Computed values

Li4CaN2 (I41/amd), +1.2% biaxial strain in the (001) plane
functional: PBE+D3(BJ)
computed bandgap: 1.4 eV

LuLaS3 (C2/m)
functional: DFT (r2SCAN)
directionally averaged hole effective mass (harmonic mean): 0.488 m_e

Mo2HfWS8 (P-6m2)
functional: LDA (VWN)
computed bandgap: 0.0 eV

Al2LuLaO6 (R32)
functional: SevenNet-l3i5+D3(BJ) (machine-learned potential)
formation energy per atom: -3.4 eV per atom

BiAlCu6 (Pmm2)
functional: AM05
DOS near EF (about ±0.2 eV): 0.283 states/eV per atom

Al3GaIn2P2N4 (P1), +2.4% (001) biaxial strain
functional: DFT-PBE
directionally averaged hole effective mass (harmonic mean): 0.356 m_e
energy difference ΔE with respect to the unstrained lattice: 12.09 meV/atom
average in-plane stress (σxx + σyy)/2 (tensile > 0): 5.325 GPa

NbTaC2 (P-6m2)
functional: DFT-PBE
directionally averaged resistivity–mean free path product: 7.225 10⁻¹⁶ Ω m²
in-plane ρλ product: 6.256 10⁻¹⁶ Ω m²
(ρλ)_c: 10.47 10⁻¹⁶ Ω m²
isotropic Poisson ratio (VRH): 0.317
longitudinal wave speed cL in a polycrystal: 6.408 km s⁻¹
transverse acoustic velocity vT in polycrystalline form: 3.315 km s⁻¹

Sn6Cu5Co (P-3m1), -2% strain applied along the [1-100] axis
functional: DFT-PBEsol
computed bandgap: 0.0 eV

Sn2Co3Eu (P6/mmm)
functional: PBE+U
net magnetic moment μ: 1.0 μ_B/atom

LiH2OCl (Cmcm), -0.75% (100) biaxial strain
functional: hybrid DFT (HSE06)
computed bandgap: 6.9 eV

TaW5 (Cmmm)
functional: PET-OMat-S (machine-learned potential)
Voigt–Reuss–Hill shear modulus: 119.5 GPa
isotropic Young's modulus in the Voigt–Reuss–Hill (VRH) scheme: 313.1 GPa
isotropic Poisson ratio (VRH): 0.311
longitudinal wave speed cL in a polycrystal: 4.847 km s⁻¹
transverse acoustic velocity vT in polycrystalline form: 2.541 km s⁻¹
θD from elastic constants: 332.7 K

V4SnGe5 (I-4)
functional: DFT (r2SCAN)
mean atomic volume: 18 Å3/atom

wurtzite AlP
functional: PBE+D3(BJ)
Voigt–Reuss–Hill shear modulus: 47.12 GPa
isotropic Young's modulus in the Voigt–Reuss–Hill (VRH) scheme: 119.8 GPa
C11: 156.7 GPa
C12: 59.99 GPa
C13: 43.11 GPa

Pd4Pt (R-3m), +2% strain applied along the [0001] axis
functional: AM05
DOS near EF (about ±0.2 eV): 1.991 states/eV per atom

InAlGa2O6 (R3)
functional: HSE06@PBE
computed direct gap Eg,dir: 4.389 eV

arsenopyrite-type RuSbS, -0.75% strain applied along the [010] axis
functional: DFT-PBEsol
distance from Ru to its farthest first-shell neighbor: 2.777 Å
average strain perpendicular to the loading direction: 0.170 %

Nb3Br8, 2D sheet
functional: DFT (r2SCAN)
E_vac − EF: 4.3 eV

HfZn2GeO6 (R3), under 4 GPa
functional: GLLB-SC
remark: doubtful
directionally averaged hole effective mass (harmonic mean): 3.852 m_e

chalcopyrite CuGaSe2 (I-42d)
functional: DFT (r2SCAN)
mean atomic volume: 22 Å3/atom
experiment: volume 21.76 Å³/atom (293 K, diffraction)

h-BN (P63/mmc), -1.5% (0001) biaxial strain
functional: DFT (LDA)
energy difference ΔE with respect to the unstrained lattice: 14.21 meV/atom
average in-plane stress (σxx + σyy)/2 (tensile > 0): -17.93 GPa

Nb3Ta3Si2 (R32)
functional: DFT (LDA)
remark: doubtful: it includes the strain energy of another functional's geometry
formation energy per atom: -0.3 eV per atom

RuMoN2 (Cmc21)
functional: DFT-PBEsol
remark: doubtful: it includes the strain energy of another functional's geometry
formation energy per atom: -0.1 eV per atom

Cd6SSe2Te3 (C2/m)
functional: PET-OMat-S (machine-learned potential)
Voigt–Reuss–Hill shear modulus: 22.61 GPa
isotropic Young's modulus in the Voigt–Reuss–Hill (VRH) scheme: 59.24 GPa

L10 CoPt (P4/mmm)
functional: DFT-PBE
lowest Γ-point phonon frequency excluding acoustic modes (imaginary reported as negative): 150.7 cm-1

VPbN2 (R-3m), under 8 GPa
functional: DFT-PBEsol
volume strain εV: -4.980 %

cubic InN
functional: PET-OMAD-S (machine-learned potential)
mean atomic volume: 16 Å3/atom
experiment: InN (P63mc): volume 15.39 Å³/atom (diffraction)

Fe3Zr2Ge (P63/mmc)
functional: AM05
net magnetic moment μ: 0.7 μ_B/atom

LuYLa2O6 (Pm)
functional: DFT-PBE
remark: doubtful
directionally averaged hole effective mass (harmonic mean): 4.195 m_e

CuAu-ordered InGaP2 (P-4m2)
functional: PET-OMAD-S+D3(BJ) (machine-learned potential)
mean atomic volume: 22 Å3/atom

Ti2V2S7Se (P3m1)
functional: PBE+D3(BJ)
net magnetic moment μ: 0.1 μ_B/atom

GeSSe, sheet, on the lattice of HfSSe
functional: DFT (LDA)
remark: doubtful
ionisation energy: 6.4 eV

NbOI2, 2D sheet
functional: AM05
remark: doubtful
electron affinity: 4.3 eV